First-principles data

| Formula | Symmetry | Case | Functional | Remark | Result | experimental value |
|---|---|---|---|---|---|---|
| ordered NaTa0.5Nb0.5O3 | C2/c | - | MACE-MPA-0 (machine-learned potential) | - | energy of formation -2.65 eV/atom | - |
| PbSi2C3 | Imm2 | - | PET-MAD-S 1.6+D3(BJ) (machine-learned potential) | without LO-TO splitting | top optical phonon 864 cm-1 | - |
| ZrCoAs | F-43m | - | WC | - | bulk modulus 167 GPa | - |
| Ba2BiNbO6 | Amm2 | at 2.5 GPa | DFT-PBEsol | - | theoretical band gap 0.00 eV | Ba2BiNbO6 (double perovskite, R-3): band gap = 2.8 eV (film, 300 K, UV-vis-NIR absorption) |
| ordered Na0.5Li0.5Ba3N | P-6m2 | - | PW91 | doubtful: it includes the strain energy of another functional's geometry | energy of formation -0.27 eV/atom | - |
| TaMo3S8 | P-6m2 | +1.5% biaxial strain in the (0001) plane | PBE+D3(BJ) | - | volume 18.1 Å³/atom | - |
| LaZn | Pm-3m | - | DFT-r2SCAN | - | volume 26.5 Å³/atom | volume = 26.37 Å³/atom (diffraction) |
| ordered Ge0.125Si0.875 | Pm | - | B3PW91 | - | theoretical smallest direct gap 1.546 eV | - |